With GLLB-SC, we obtain for anti-Ruddlesden-Popper Ca₄Sb₂O in I4/mmm, No. 139 (biaxial ε_∥ = +0.8%, (001) plane) a hole mass (harmonic mean over directions) of 0.331 m_e.

Calculations on trigonal In₃PAsSb in P3m1, No. 156 with PET-OMat-S (machine-learned potential) (remark: without LO-TO splitting) yield a highest zone-center phonon of 278 cm-1.

Calculations on orthorhombic BaTiO₃ with GW (G0W0 from PBE) yield a theoretical smallest direct gap of 4.045 eV. As measured, BaTiO3 (P4mm) has a smallest direct gap of 3.05 eV (298 K, optical absorption).

With rev-vdW-DF2, we obtain for rhombohedral MnFeBr₆ in R3, No. 146 a magnetic moment of 0.1 μB/atom.

Calculations on wurtzite AlN in P6₃mc, No. 186 ((0001) biaxial strain, ε_∥ = +3.6%, ε_⊥ = 0) with GW (G0W0 from PBE) yield a theoretical smallest direct gap of 4.942 eV. In the lab, unstrained AlN (wurtzite, P63mc) shows a band gap of 6.02 eV (298 K).

With SevenNet-0 (machine-learned potential), we obtain for hexagonal Mn₄HgPb in P-6m2, No. 187 (biaxial ε_∥ = -1.2%, (10-10) plane) an energy relative to the unstrained cell of 1.366 meV/atom and a mean in-plane stress, positive in tension of -1.047 GPa.

Calculations on rhombohedral Ga₅PAs₄ in R3m, No. 160 (biaxial ε_∥ = +2%, (0001) plane) with r2SCAN+D3(BJ) yield a theoretical smallest direct gap of 0.510 eV. Experiment gives GaP0.2As0.8 (alloy, F-43m) a band gap of 1.67 eV (polycrystal, 1e+17 carriers per cm³, 300 K, direct, electroreflectance).

Calculations on orthorhombic Al₄NAs₃ in Pmm2, No. 25 with GFN1-xTB (tight binding) yield a bulk modulus of 69 GPa.

With r2SCAN+D4, we obtain for trigonal In₂NAs in P3m1, No. 156 a density of states within about 0.2 eV of the Fermi level of 0.159 states/eV per atom and a mean Fermi velocity of 3.883 10⁵ m/s.

With PBE, we obtain for cubic Cs₂PbF₆ in Fm-3m, No. 225 (P = 1 GPa) a theoretical band gap of 3.9 eV.

Calculations on a 2D sheet of PtZrTiS₆ with RPBE yield an electron affinity of 5.1 eV.

With PBE, we obtain for monoclinic MnFeGa₂F₁₀ in C2/m, No. 12 (biaxial ε_∥ = -1.5%, (001) plane) a longest distance from Fe to its first shell of neighbours of 1.922 Å and a strain normal to the (001) plane of 1.592 %.

Calculations on trigonal Mo₂WS₉ in P-3m1, No. 164 with PBE+U yield a volume of 26 Å³/atom.

With PBEsol, we obtain for cubic CdZnS₂ in F-43m, No. 216 (remark: doubtful: it includes the strain energy of another functional's geometry) an energy relative to the P-4m2 order of 15.27 meV/atom.

Calculations on cubic Ba₂ZrTiO₆ in Fm-3m, No. 225 with PBEsol (remark: without LO-TO splitting) yield a highest zone-center phonon of 771 cm-1.

Calculations on trigonal Al₂Mo in P-3m1, No. 164 with PET-OMAD-S (machine-learned potential) yield a shear modulus (Hill average) of 78.01 GPa, a Young's modulus (Hill average) of 200.5 GPa, an elastic constant C11 of 262.6 GPa, an elastic constant C12 of 119.3 GPa, an elastic constant C13 of 62.91 GPa and an elastic constant C33 of 388.5 GPa.

Calculations on stishovite (SiO2) in P42/mnm with SevenNet-0 (machine-learned potential) yield a shear modulus (Hill average) of 207.6 GPa, a Young's modulus (Hill average) of 509.2 GPa, an elastic constant C11 of 443.5 GPa, an elastic constant C12 of 219.2 GPa, an elastic constant C13 of 201.6 GPa and an elastic constant C33 of 707.4 GPa. Experimentally, SiO2 (P42/mnm) has a shear modulus of 220 GPa (stishovite), a Young's modulus of 536.2 GPa (stishovite), a C11 of 453 GPa (stishovite (rutile structure), 298 K), a C12 of 211 GPa (stishovite (rutile structure), 298 K), a C13 of 204 GPa (stishovite, Brillouin scattering) and a C33 of 762 GPa (single crystal, Brillouin scattering).

With rev-vdW-DF2, we obtain for trigonal GeTi₃C₃Sn in P3m1, No. 156 (same cell size and shape as GeNb₃C₃Sn) a theoretical band gap of 0.0 eV.

Calculations on trigonal Sn₃S₂Se in P-3m1, No. 164 (uniaxial strain ε = +0.5% along [11-20]) with PBEsol yield a mean transverse strain of -0.167 %.

Calculations on L10 TiGa in P4/mmm, No. 123 (biaxial ε_∥ = +1.2%, (001) plane) with PBE yield a density of states within about 0.2 eV of the Fermi level of 0.762 states/eV per atom, a mean Fermi velocity of 4.042 10⁵ m/s, an energy relative to the unstrained cell of 2.027 meV/atom and a mean in-plane stress, positive in tension of 1.978 GPa.

With PBEsol, we obtain for tetragonal Si₂CGe in I-42d, No. 122 (biaxial ε_∥ = -1%, (001) plane) a hole mass (harmonic mean over directions) of 0.422 m_e, an energy relative to the unstrained cell of 2.247 meV/atom and a mean in-plane stress, positive in tension of -2.424 GPa.

With PBE+U, we obtain for monoclinic CoCrV₂O₈ in C2/m, No. 12 a lattice constant a of 9.917 Å, a lattice constant b of 9.027 Å, a lattice constant c of 6.959 Å and a β of the conventional cell of 107.6 °.

Calculations on tetragonal SrAl₂TiO₆ in P4/mmm, No. 123 with PBE+U yield a theoretical band gap of 0.6 eV.

Calculations on rock-salt PbSe in Fm-3m (-2% uniaxial strain along [111]) with PBE yield a volume of 30 Å³/atom. When unstrained PbSe (Fm-3m) is measured, the volume is 28.71 Å³/atom (diffraction).

Calculations on tetragonal Sr₂HfPbO₆ in P4/mmm, No. 123 (same cell size and shape as Sr₂TiPbO₆) with PBE yield a theoretical smallest direct gap of 1.637 eV.

With r2SCAN, we obtain for L12 FeNi₃ in Pm-3m, No. 221 a density of states within about 0.2 eV of the Fermi level of 0.602 states/eV per atom, a mean Fermi velocity of 3.836 10⁵ m/s, a spin polarisation near the Fermi level of -58.76 %, a shear modulus (Hill average) of 104.2 GPa, a Young's modulus (Hill average) of 268.4 GPa and an elastic constant C11 of 298.4 GPa. Measurements on it find a C11 of 246 GPa (298 K).

Calculations on cubic Na₃As in Fm-3m, No. 225 with PW91 yield a volume of 23 Å³/atom. When Na3As (P63/mmc) is measured, the volume is 25.17 Å³/atom (diffraction).

With LCBOP (force field), we obtain for cubic diamond (C) (uniaxial strain ε = -2% along [001]) a volume of 6 Å³/atom. In experiments on unstrained C (Fd-3m), the volume is 5.67 Å³/atom (323 K, diffraction).

Calculations on orthorhombic Sr₂ZrHfO₆ in Amm2, No. 38 (space group Cm before optimization) with r2SCAN (remark: doubtful: it includes the strain energy of another functional's geometry) yield a formation energy of -3.7 eV/atom.

Calculations on tetragonal LaBiSc₂O₆ in I-42m, No. 121 with PBE yield a lattice constant a of 5.728 Å, a lattice constant c of 8.170 Å, a density of 6.614 g/cm³ and a mean distance to the nearest neighbour of 2.160 Å.

With PBE, we obtain for cubic Au in Im-3m, No. 229 a density of 17.95 g/cm³, a mean distance to the nearest neighbour of 2.871 Å, a lattice constant a of 3.316 Å and a shortest distance from Au to another atom of 2.871 Å. Experimentally, Au (fcc, Fm-3m) has a density of 19.32 g/cm³ (273 K).

With PBE0, we obtain for hexagonal Ge₂Sb₂Te₅ in P-3m1, No. 164 (P = 1.5 GPa) a theoretical smallest direct gap of 0.911 eV. Experimentally, Ge2Sb2Te5 (hexagonal, P-3m1) at ambient pressure has an optical gap of 0.5 eV.